Calculations on ScGe<sub>2</sub>SbTe<sub>5</sub> in P3m1, No. 156 with HSE06 yield a calculated smallest direct gap of 0.699 eV. Calculations on ZnCdTe2 in P-4m2 (-1.5% uniaxial strain along [110]) with RS-DDH yield a calculated smallest direct gap of 1.533 eV. Calculations on LaTaO<sub>4</sub> (lanthanum tantalate) in Pbca, No. 61 with HSE06 yield a calculated smallest direct gap of 3.979 eV. Calculations on Mg<sub>3</sub>Pb<sub>4</sub>S<sub>7</sub> in R-3m, No. 166 (+0.75% shear strain between [1-100] and [0001]) with HSE06 yield a calculated smallest direct gap of 1.359 eV, an energy relative to the unstrained cell of 0.191 meV/atom and a shear stress of 0.350 GPa. Calculations on Mg<sub>2</sub>SnS<sub>4</sub> in I-42m, No. 121 with B1WC yield a calculated smallest direct gap of 3.589 eV. Measurements on Mg2SnS4 (orthorhombic, Pnma) find a band gap of 2.05 eV (approximate). Calculations on WSSe in Pm with HSE06 yield a calculated smallest direct gap of 1.711 eV. Measurements on WSSe (alloy, P63/mmc) find an optical gap of 1.77 eV (1 layer, micro-photoluminescence peak). Calculations on NaPbHfNbO<sub>6</sub> in F-43m, No. 216 with r²SCAN yield a calculated smallest direct gap of 3.074 eV. With HSE06, we obtain for PbHg<sub>2</sub>ZnTe<sub>4</sub> in I-4, No. 82 a calculated smallest direct gap of 1.593 eV and a hole mass (harmonic mean over directions) of 0.696 m_e. With HSE06, we obtain for Y<sub>3</sub>TaO<sub>7</sub> in Cmcm, No. 63 (+4.5% shear strain between [001] and [100]) a calculated smallest direct gap of 5.199 eV, an energy relative to the unstrained cell of 8.710 meV/atom and a shear stress of 4.730 GPa. With DD-r2SCANH, we obtain for beta-tellurium dioxide in Pbca, No. 61 (at 6 GPa) a calculated smallest direct gap of 3.678 eV. Measurements on TeO2 (Pbca) at ambient pressure find an optical gap of 3.7 eV (optical absorption). Calculations on Sr<sub>2</sub>OSe in P4/nmm, No. 129 with HSEsol yield a calculated smallest direct gap of 3.377 eV. Calculations on AgRhGeS4 in Imma with SCAN yield a calculated smallest direct gap of 1.007 eV. Calculations on Rb2MgGeS4 in I-42m with B1WC yield a calculated smallest direct gap of 4.165 eV. Calculations on MgB4 in Pnma with GLLB-SC yield a calculated smallest direct gap of 1.044 eV. With r2SCANh, we obtain for orthorhombic-I zirconia (-0.8% biaxial strain in the (001) plane) a calculated smallest direct gap of 5.300 eV. Measurements on unstrained ZrO2 (monoclinic, P21/c) find a smallest direct gap of 5.3 eV (electron energy loss spectroscopy). Calculations on PbHfSiO<sub>5</sub> in C2/c, No. 15 with HSE06 yield a calculated smallest direct gap of 4.895 eV and a hole mass (harmonic mean over directions) of 1.133 m_e. With rVV10, we obtain for C<sub>5</sub>H<sub>4</sub>N<sub>2</sub>O<sub>2</sub> in P2<sub>1</sub>/m, No. 11 (-2% uniaxial strain along [010]) a calculated smallest direct gap of 2.698 eV. With r2SCAN0+SOC, we obtain for ordered GaO<sub>3</sub>Br<sub>0.5</sub>Cl<sub>0.5</sub> in R3m, No. 160 a calculated smallest direct gap of 5.502 eV. Calculations on Sr2ZrPdO6 in Fm-3m with GGA-PBEsol yield a calculated smallest direct gap of 1.361 eV. With r²SCAN, we obtain for Sr<sub>3</sub>Sc<sub>2</sub>O<sub>6</sub> in I4/mmm, No. 139 (+2.25% shear strain between [100] and [001]) a calculated smallest direct gap of 2.993 eV. With MS1, we obtain for Hg<sub>3</sub>HfSe<sub>2</sub>Br<sub>6</sub> in P2<sub>1</sub>/c, No. 14 (+3.38% shear strain between [100] and [010]) a calculated smallest direct gap of 2.299 eV. Calculations on ordered Ge<sub>0.5</sub>Si<sub>0.5</sub>O<sub>2</sub> in Fdd2, No. 43 (-1.5% uniaxial strain along [001]) with HSE06 yield a calculated smallest direct gap of 6.483 eV. With GGA-PBEsol, we obtain for AgCuAl<sub>2</sub>S<sub>4</sub> in I-42m, No. 121 (at 20 GPa) a calculated smallest direct gap of 2.052 eV. With HSE06, we obtain for CdHgZn4S6 in P3m1 a calculated smallest direct gap of 1.784 eV and a hole mass (harmonic mean over directions) of 0.599 m_e. Calculations on C5OsSe5 in C2/c with r²SCAN yield a calculated smallest direct gap of 1.358 eV. Calculations on In2S3 in R-3c (+1.8% shear strain between [11-20] and [1-100]) with r²SCAN yield a calculated smallest direct gap of 1.198 eV. When unstrained In2S3 (β, I41/amd) is measured, the smallest direct gap is 2.03 eV (300 K, optical). Calculations on RaAgSF in P4/nmm, No. 129 with SCAN0 yield a calculated smallest direct gap of 3.255 eV. With GGA-PBEsol, we obtain for β-beryllium nitride (+3% biaxial strain in the (0001) plane) a calculated smallest direct gap of 4.400 eV. Experimentally, Be3N2 (Ia-3) has a band gap of 3.8 eV (film, ellipsometry). Calculations on K5AgO2Se in P4/mmm (+2% uniaxial strain along [001]) with HISS yield a calculated smallest direct gap of 3.347 eV and a hole mass (harmonic mean over directions) of 1.611 m_e. Calculations on ordered W<sub>0.75</sub>Mo<sub>0.25</sub>O<sub>3</sub> in Pmm2, No. 25 with GGA-PBEsol yield a calculated smallest direct gap of 0.328 eV. Calculations on He (helium) in Fm-3m, No. 225 (at 4 GPa) with PBEsol0 yield a calculated smallest direct gap of 22.34 eV. With HSE06+D3(BJ), we obtain for TiSnPtSe<sub>6</sub> in P3m1, No. 156 (+2% uniaxial strain along [1-100], other dimensions held) (remark: doubtful) a calculated smallest direct gap of 0.560 eV.